1. Cu$_2$MnAl Heusler alloy (Fm-3m): AM05 total magnetic moment per atom 0.86 μ_B/atom [experiment: saturation moment per atom 0.9 μB (single crystal, 4 K, vibrating sample magnetometer)]
2. pyrite-type ruthenium disulphide: PBE0 V/N 14.6 Å^3/atom [experiment: volume 14.72 Å³/atom (diffraction)]
3. MAX-phase V$_2$GeC: BEEF-vdW (remark: without LO-TO splitting) top zone-centre optical mode 670 cm-1
4. bismuth copper oxyselenide (P4/nmm): vdW-DF3-opt2 speed of sound for longitudinal waves 3.79 km s⁻¹, transverse sound velocity 1.94 km s⁻¹, Debye temp. 248 K [experiment: longitudinal speed of sound 3290 m/s, transverse speed of sound 1900 m/s, Debye temperature 243 K (from elastic constants)]
5. Magnéli phase V$_5$O$_9$: r²SCANh a-axis lattice constant 5.486 Å, length of lattice vector b 6.923 Å, lattice parameter c 8.390 Å, unit-cell parameter α 70.79 degrees, unit cell parameter beta 74.80 degrees, angle between the a and b axes 72.00 degrees [experiment: a = 5.467, b = 7.007 Å (X-ray diffraction, on the paper's own axes)]
6. MgCu2-type CaAl$_2$: B3LYP enthalpy of formation -0.42 eV/atom [experiment: formation enthalpy -100 kJ/mol]
7. BaFeF4 (Cmc21): revPBE (remark: in its own antiferromagnetic order) total magnetic moment per atom 0.00 μ_B/atom
8. sodium trihydrogen selenite (P2$_1$/c): r²SCAN+D4 theoretical band gap 4.74 eV [experiment: optical gap 4.9 eV (single crystal, 298 K, approximate value, optical absorption edge)]
9. monoclinic KLuW: r²SCANh theoretical smallest direct gap 4.92 eV
10. monazite samarium orthophosphate: LDA a-axis lattice constant 6.263 Å, length of lattice vector b 6.805 Å, lattice parameter c 7.934 Å, unit cell parameter beta 126.15 degrees [experiment: b = 6.888 Å (diffraction, on the paper's own axes)]
11. B2 cesium bromide, on the r2SCAN+rVV10 structure: DD-RSH-CAM with spin-orbit coupling theoretical smallest direct gap 7.32 eV [experiment: band gap 7.3 eV (CsCl type, mostly low-temperature values)]
12. hexagonal cupric sulfide: MS2 a-axis lattice constant 3.777 Å, lattice parameter c 16.303 Å [experiment: a = 3.792, c = 16.34 Å (covellite)]